Calculated properties

wurtzite cadmium monoxide, -1% (0001) biaxial strain | DFT (PBEsol) | strain component in the direction normal to (0001): 1.636 %
caustic soda [P4/nmm] | PET-OMAD-S+D3(BJ) (machine-learned potential) | V/N: 10 Å³ per atom; vs lab value: NaOH (P21/m): volume = 10.98 Å³/atom (diffraction)
SnZrS3Se [P3m1] | r²SCAN+rVV10 | theoretical direct gap Eg,dir: 1.589 eV
Ni3CdN [Pm-3m] | SevenNet-0 (machine-learned potential) | V/N: 11 Å³ per atom; vs lab value: volume = 11.40 Å³/atom (diffraction)
WTeCrO9 [P3m1], in the WTeMoO9 lattice | DFT (PBE) (remark: doubtful) | nearest-neighbor distance averaged over all atoms: 1.798 Å | mean Cr-site bond distance (CN = 6): 1.861 Å
MoWSe2Te2 [P3m1], -2.4% axial strain in the [1-100] direction | PBE+D3(BJ) (remark: without LO-TO splitting) | maximum zone-center phonon frequency (no LO-TO splitting): 323 1/cm
ordered SbTe0.5Se0.5 [P3m1] | PBE+D3(BJ) | lattice parameter a: 4.193 Å | unit-cell edge length c: 22.71 Å | volumetric mass density: 6.485 g/cc | nearest-neighbor distance averaged over all atoms: 2.936 Å | shortest Sb nearest-neighbour distance: 2.839 Å | longest center-to-vertex distance in the Sb coordination polyhedron: 3.295 Å
AlSc2GaB2N6 [Cm], +1% axial strain in the [100] direction | DFT (PBE) | longest center-to-vertex distance in the Sc coordination polyhedron: 2.590 Å | average Poisson strain: -0.244 %
PtTiSi2 [Pmn21] | MACE-MPA-0 (machine-learned potential) | G_Hill: 24.76 GPa | polycrystalline Young's modulus (Hill): 70.33 GPa | polycrystalline Poisson's ratio ν (Hill average): 0.420 | longitudinal acoustic velocity (polycrystalline average): 4.555 km/s | polycrystalline shear wave velocity: 1.691 km/s | elastic Debye temperature θD: 235.2 K
wurtzite InAs [P63mc] | hybrid DFT (HSE06) | theoretical bandgap energy: 0.2 eV; vs lab value: InAs (wurtzite, P63mc): band gap = 0.48 eV (nanostructure, 10 K, polarized photocurrent spectroscopy)
VZrSi2 [Pmc21] | PET-MAD-S 1.6 (machine-learned potential) | V/N: 15 Å³ per atom
TaOTe [Pmn21] | revPBE | electronic density of states near the Fermi level (within about 0.2 eV): 0.613 states/eV per atom
O3-lithium cobalt dioxide | AM05 | V/N: 8 Å³ per atom; vs lab value: volume = 8.04 Å³/atom (298 K, diffraction)
Sn4C3Ge [P3m1] | rev-vdW-DF2 | volumetric mass density: 6.374 g/cc | nearest-neighbor distance averaged over all atoms: 2.258 Å | lattice parameter a: 3.713 Å | unit-cell edge length c: 12.73 Å | average distance from the Sn site to the atoms in its nearest-neighbour shell: 2.241 Å
AlGa3AsP2Sb [Pmm2] | HSE06@PBE | theoretical bandgap energy: 1.2 eV
ordered Mg0.5Zn0.5O [R3m] | DFT (PBE) | lowest q = 0 optical phonon frequency ν_opt (minus sign if imaginary): 120.5 1/cm | ε∞ (isotropic average): 3.833 | long-wavelength refractive index n∞ averaged over polarisation directions: 1.958